Compound; Symmetry; System; Functional; Remark; Result; measured
CoAg2Cu; P-6m2; +1% biaxial strain in the (0001) plane, other dimensions held; PBE; -; "mean nearest-neighbor separation 2.764 angstrom; shortest bond length from Co to its first coordination sphere 2.765 angstrom; longest Co–neighbour distance in the first coordination sphere 2.786 angstrom"; -
orthorhombic SnSi2O6; C222, no. 21; -; PBE; doubtful: it includes the strain energy of another functional's geometry; ΔEf -2.2 eV/atom; -
tetragonal SrTiO3 (strontium titanate); P4mm, no. 99; +1.6% biaxial (001) strain at constant perpendicular cell length; PBEsol; without LO-TO splitting; top zone-centre optical mode 529 1/cm; unstrained SrTiO3 (cubic perovskite, Pm-3m): highest zone-centre phonon 544 cm⁻¹ (single crystal, 300 K, infrared ellipsometry)
Mg3Zn5O8; P3m1; P3m1 order with 38% unlike pairs; HSE06; -; computed VBM–CBM gap 3.2 eV; -
trigonal Mg2CdZn3O6; P3m1, no. 156; -; HSE06@PBE; -; computed VBM–CBM gap 2.8 eV; -
cubic ordered Si0.5Sn0.5; F-43m, no. 216; -; LAK; -; computed VBM–CBM gap 1.0 eV; -
InP; I4/mcm; -; PBE; -; DOS near EF (about ±0.2 eV) 0.543 states/eV per atom; -
cubic TiSiO4 (titanium orthosilicate); F-43m, no. 216; -; PBEsol; -; "νH 0.397; longitudinal wave velocity of the polycrystalline aggregate 8.938 km/s; transverse elastic wave velocity in the polycrystal 3.696 km/s; elastic Debye temperature θD 454.2 K"; -
hexagonal MgMn6Sn6; P6/mmm, no. 191; -; PBE; -; ΔEf 0.0 eV/atom; -
tetragonal CsPbClBr2; P4/mmm, no. 123; -; LDA; -; "directionally averaged hole effective mass (harmonic mean) 0.113 m₀; Hill shear modulus 9.88 GPa; VRH Young's modulus 26.40 GPa; second-order elastic constant C11 64.17 GPa; second-order elastic constant C12 6.94 GPa"; -
tetragonal ordered Hf0.75Zr0.25O2; P-4m2, no. 115; +3% isotropic strain within the (100) plane; PBEsol; -; "cell length c 10.61 angstrom; mass density 9.203 g/cm³; mean nearest-neighbor separation 2.054 angstrom; shortest bond length from Hf to its first coordination sphere 2.036 angstrom; longest Hf–neighbour distance in the first coordination sphere 2.086 angstrom; out-of-plane strain ε⊥ for the (100) orientation -2.253 %"; -
orthorhombic TiW3N2; Imm2, no. 44; -; AM05; -; ΔEf -0.7 eV/atom; -
orthorhombic ordered Ga0.75Al0.25P0.75Sb0.25; Pmm2, no. 25; -; r2SCAN; -; ΔEf -0.4 eV/atom; -
tetragonal LaNiBN; P4/nmm, no. 129; +1.6% isotropic strain within the (110) plane; PBEsol; -; "lattice constant a 3.714 angstrom; cell length c 7.487 angstrom; mass density 7.154 g/cm³; mean nearest-neighbor separation 1.897 angstrom; shortest bond length from Ni to its first coordination sphere 2.142 angstrom; longest Ni–neighbour distance in the first coordination sphere 2.142 angstrom"; unstrained LaNiBN (tetragonal, P4/nmm): a = 3.727 Å
orthorhombic TiTaNbMo3; Cmm2, no. 35; -; PW91; -; DOS near EF (about ±0.2 eV) 0.967 states/eV per atom; -
tetragonal ZnSe (zinc selenide); I-4m2, no. 119; same cell size and shape as MnSe; PBE; -; "Hill shear modulus 26.78 GPa; VRH Young's modulus 67.71 GPa; second-order elastic constant C11 88.56 GPa; second-order elastic constant C12 18.92 GPa; second-order elastic constant C13 36.80 GPa; second-order elastic constant C33 68.04 GPa"; unstrained ZnSe (F-43m): shear modulus 28.9 GPa (polycrystal, ultrasonic pulse-echo overlap), Young's modulus 69 GPa